First-principles data

- Au1 Br1 Ga1 I3 (space group #1), two-dimensional crystal, 1 layer thick: HSE06+D3(BJ) computed smallest direct gap 3.425 eV
- dicopper tin trisulfide (010) surface (space group #44), film thickness 22.8 Å: DFT-HSE06 (remark: doubtful) computed smallest direct gap 0.649 eV
- CdZnSe2 (space group Pmn21), (100) surface, 6.2 Å film: optPBE-vdW computed smallest direct gap 1.732 eV; vs expt.: bulk CdZnSe2 (alloy, F-43m): band gap 2.1 eV (experimental value quoted from Adachi's 2009 compilation)
- As2 Ga5 P1 Sb2 (010) surface (space group #8), film thickness 6.1 Å: DFT-r2SCAN computed smallest direct gap 0.639 eV